Simulation summary

Compound & Symmetry & Case & Theory & Calculated lowest direct band-gap energy E_dir [eV] & experimental value \\
\hline
barium selenide (BaSe) & Fm3̄m & in the unit cell of BaTe & GW (G0W0 from PBEsol) & 3.506 & unstrained BaSe (phase not stated): smallest direct gap = 3.66 eV (2 K, at X) \\
scheelite-type NaTcO4 & I41/a & - & RPBE & 2.996 & - \\
monoclinic HfO2 & P21/c & -1.5% biaxial strain in the (100) plane & HSE06@PBE & 5.831 & unstrained HfO2 (monoclinic, P21/c): smallest direct gap = 5.61 eV (powder, 300 K, diffuse reflectance) \\
ordered Mg₀.₂₅Zn₀.₇₅S & Pmm2 & +3% (001) biaxial strain, out-of-plane dimension fixed & LDA & 2.149 & Mg0.25Zn0.75S (alloy, P63mc): band gap = 3.95 eV (film, 300 K, optical transmission) \\